Simulation summary

r2SCAN gives Na2SrMgBi2 [P-4m2] (remark: doubtful) a direction-averaged hole mass mh (harmonic mean) of 1.389 mₑ.
r2SCAN predicts that Be₂SeTe [I-42d, no. 122] has a direction-averaged hole mass mh (harmonic mean) of 0.424 mₑ, a G_VRH of 48.69 GPa, a VRH-averaged elastic modulus E of 118.2 GPa, an elastic stiffness constant C11 of 116.1 GPa and an elastic stiffness constant C12 of 44.91 GPa.
PBEsol gives Cs₂Mg₂SbBi [P4mm, no. 99] a direction-averaged hole mass mh (harmonic mean) of 0.438 mₑ, a G_VRH of 11.86 GPa, a VRH-averaged elastic modulus E of 29.22 GPa, an elastic stiffness constant C11 of 44.60 GPa and an elastic stiffness constant C12 of 6.22 GPa.
r2SCAN predicts that SrAlInSnO₆ [R3, no. 146] (remark: doubtful) has a direction-averaged hole mass mh (harmonic mean) of 2.315 mₑ.
r2SCAN gives KZrSbO₅ [C2/c, no. 15] (remark: doubtful) a direction-averaged hole mass mh (harmonic mean) of 0.756 mₑ.
mBEEF gives Ca4SbTe2Cl [I4/mmm] a direction-averaged hole mass mh (harmonic mean) of 0.709 mₑ.
r²SCAN+SOC gives AgAuCuNbTe₄ [P222, no. 16] a direction-averaged hole mass mh (harmonic mean) of 0.400 mₑ.
r2SCAN predicts that CaPbMo₂O₈ [I-4, no. 82] has a direction-averaged hole mass mh (harmonic mean) of 1.799 mₑ.
LDA gives rock-salt LiCl [Fm-3m] a direction-averaged hole mass mh (harmonic mean) of 1.180 mₑ, a G_VRH of 27.78 GPa, a VRH-averaged elastic modulus E of 67.99 GPa, an elastic stiffness constant C11 of 76.99 GPa and an elastic stiffness constant C12 of 23.06 GPa. In the lab, it shows a shear modulus of 19.26 GPa (rock salt, 295 K, Hill average of measured single-crystal constants, ultrasonic pulse), a Young's modulus of 47.97 GPa (NaCl structure, polycrystal, 298 K, Voigt-Reuss-Hill average of single-crystal constants, from single-crystal elastic constants), a C11 of 49.4 GPa (300 K) and a C12 of 22.7 GPa (NaCl structure, single crystal, 4.2 K, adiabatic).
PBEsol predicts that NaLiH4O2BrI [Pm] (remark: doubtful) has a direction-averaged hole mass mh (harmonic mean) of 0.905 mₑ.
MVS predicts that RaSnCl5F [Cm] (remark: doubtful) has a direction-averaged hole mass mh (harmonic mean) of 1.985 mₑ.
PBEsol predicts that Ga₃Al₂P₃Sb₂ [Imm2, no. 44] has a direction-averaged hole mass mh (harmonic mean) of 0.257 mₑ, a G_VRH of 40.33 GPa, a VRH-averaged elastic modulus E of 101.4 GPa, a VRH Poisson's ratio of 0.257 and a hardness (Vickers, empirical estimate) of 6.090 GPa.